{"formula": "hexagonal gallium(II) sulfide", "case": "free-standing 2D crystal, 2 layers", "xc": "HSE06@PBE", "calculated smallest direct gap [eV]": 3.188, "observed": "bulk GaS (P63/mmc): smallest direct gap 2.92 eV (modulated reflectance at room temperature)"}
{"formula": "WMoSSe3", "sg": "P3m1", "case": "neutral Mo interstitial, 24-atom cell, from the pure elements", "xc": "DFT (LDA)", "remark": "doubtful: it includes the strain energy of another functional's geometry", "ΔE_f [eV]": 3.8}
{"formula": "ordered Al0.125In0.125Ga0.75Sb", "sg": "F-43m", "xc": "DFT-r2SCAN", "average electron effective mass [m₀]": 0.03}
{"formula": "ordered Hf0.5Zr0.5", "case": "slab model of the (11-20) surface, about 10 Å thick", "xc": "r²SCAN+SOC", "remark": "doubtful", "electronic density of states near the Fermi level (within about 0.2 eV) [states/eV per atom]": 0.663}